Simulation summary

3R-copper indium oxide, under 1.5 GPa by PBE -> lowest zone-center optical phonon frequency (negative if imaginary) 122.8 1/cm
SnAg2Au (space group P-6m2, no. 187) by MACE-MPA-0 (machine-learned potential) -> G_VRH 12.64 GPa, E_VRH 35.65 GPa, C11 78.28 GPa, C12 59.24 GPa, C13 55.21 GPa, C33 98.75 GPa
delafossite copper(I) gallium oxide, under 20 GPa by HSEsol -> calculated E_g (direct) 3.814 eV; vs experiment: CuGaO2 (Pna21) at ambient pressure: band gap = 1.47 eV (powder, diffuse reflectance absorption edge)
NaNSe3 (space group R-3c) by r2SCAN -> density of electronic states g(E) within roughly 0.2 eV on either side of the Fermi level 0.710 states/eV per atom